Computed values

1. orthorhombic Se3 Te1 Zn4 (Amm2, #38), neutral Te antisite on the Se site (site 1 of 2), pure-element reservoirs, 32-atom supercell: HSE06 (remark: doubtful: it includes the strain energy of another functional's geometry) defect formation energy 0.65 eV
2. hexagonal Ca6 Pd1 Sb2 (P-62m, #189): LDA density of states within about 0.4 eV of the Fermi energy 0.594 states/eV per atom
3. hexagonal Au1 C2 Nb4 Si1 (P-6m2, #187), neutral Si antisite on the C site, cell size N_atoms = 32: r²SCAN average outward breathing displacement of the defect's nearest neighbours 0.159 Å, largest host-atom relaxation distance 0.193 Å
4. orthorhombic Bi1 O4 Se2 Y3 (Amm2, #38): r²SCAN computed electronic band gap 2.18 eV
5. monoclinic Al1 Ga3 Ir2 Zr2 (Cm, #8): GGA-PBEsol density of states within about 0.4 eV of the Fermi energy 0.475 states/eV per atom, ΔE_mix vs. Cmcm ZrIrGa2 and Cmcm ZrIrAl2 -1.477 meV/atom
6. tetragonal As3 La2 Pd4 Te1 (P-4m2, #115), neutral vacancy on the As sublattice (5-fold site), cell size N_atoms = 30: r²SCAN+SOC density of states within about 0.4 eV of the Fermi energy 0.474 states/eV per atom
7. rhombohedral C4 Hf3 N1 Zr2 (R-3m, #166), substitutional S on the N site, 1 out of 4: r²SCAN substitutional energy 1.72 eV
8. tetragonal Al2 Ru1 (I4/mmm, #139), substitutional Cd on the Ru site, 1 out of 16: HSE06 computed largest energy gap near the Fermi level 0.470 eV, computed HOMO-LUMO energy gap ΔE_HL 0.470 eV [measured: undoped Al2 Ru1 (Fddd): band gap = 0.3 eV (polycrystal, 95% dense, Arrhenius fit of resistivity above 500 K)]